First-principles data

At the PBEsol level, the (111) surface of Fe [Fm-3m] (9.8 Å film) (remark: doubtful) shows a mean distance to the nearest neighbour of 2.349 Å, a distance between the film's outermost nuclei of 7.727 Å and a shortest distance between two atoms of 2.335 Å.

According to SevenNet-l3i5 (machine-learned potential), Cl substituting for O (Cl_O) (site 3 of 4) in monoclinic ordered Zr₀.₂₅Hf₀.₇₅O₂ [No. 10] (1 in 16) has a substitution energy of 3.91 eV.

According to PBE, triclinic ordered GaAlSi₀.₅Ge₀.₅O₅ [No. 1] has an energy of mixing from GaAlGeO5 and GaAlSiO5 in the Pc structure of 0.676 meV/atom.

As measured, bulk CsCdBr3 (P63/mmc) has an optical gap of 4.1 eV (experimental value quoted from earlier work). According to PBEsol, the (10-10) surface of CsCdBr3 [P63/mmc] (13.2 Å film) has a calculated band gap of 3.01 eV.

According to PW91, Fe substituting for Pt (Fe_Pt) (next to 4 Co, 4 Ni and 4 Pt) in tetragonal MnCoPt₃Ni₃ [No. 99] (16.7% Fe) has a density of states within about 0.4 eV of the Fermi level of 1.069 states/eV per atom, a spin polarisation near the Fermi level of -35.57 %, a net spin moment of the cell of 18.47 μB and a largest spin moment on one atom of 3.372 μB.

At the PBE level, Bi substituting for Mg (Bi_Mg) in magnesium oxide (12.5% Bi) (remark: doubtful) shows a net spin moment of the cell of 0.376 μB and a largest spin moment on one atom of 0.039 μB.

At the SCAN level, a slab model of the (001) surface of lead selenide (about 9 Å thick, with Mg for the outermost Pb) shows an electron affinity of 4.37 eV.

At the PBE level, PbAs2O6 [P-31m] shows a bulk modulus of 110 GPa.

According to r²SCAN, trigonal Li₂MnN₂ [No. 164] has a largest spin moment on one atom of 2.679 μB.

According to rSCAN, WAl12 [Im-3] has a density of states within about 0.4 eV of the Fermi level of 0.308 states/eV per atom.

At the SevenNet-0 (machine-learned potential) level, neutral Al on the In site (Al_In) in monoclinic ordered Al₀.₇₅In₀.₂₅P₀.₂₅As₀.₇₅ [No. 6] (32-atom cell, from the pure elements) shows a formation energy of -0.66 eV.

According to PBE+D3, orthorhombic GaTeCl [No. 58] has a hole mass (harmonic mean over directions) of 0.357 m_e.

At the LDA level, a neutral O vacancy in alpha-PbO [P4/nmm] (32-atom cell, O-rich) shows a formation energy of 3.69 eV.

At the LDA level, Bi substituting for Si (Bi_Si) (site 2 of 2) in tetragonal ordered Ge₀.₅Si₂.₅N₄ [No. 82] (1 in 20) shows a net spin moment of the cell of 1 μB and a largest spin moment on one atom of 0.134 μB.

According to PET-OMat-S (machine-learned potential), the (100) facet of orthorhombic CdHgZnTe₃ [No. 44] (9.0 Å film) has a surface energy of 0.16 J/m2.

According to PBE, rhombohedral Bi₃SbSn₄O₁₄ [No. 166] has a density of 7.789 g/cm³, a mean distance to the nearest neighbour of 2.150 Å, a lattice constant a of 7.589 Å, a lattice constant c of 18.56 Å, a mean distance from Bi to its 8 nearest neighbours of 2.545 Å and a mean distance from Sb to its 8 nearest neighbours of 2.521 Å.